Simulation summary

crystal	symmetry	theory	Debye temperature θD [K]	experiment
rutile CrO2	P42/mnm	B3LYP	819	-
pyrochlore Nd2Zr2O7	-	HSEsol	545	Debye temperature 514 K (pyrochlore, powder, calorimetric, heat capacity)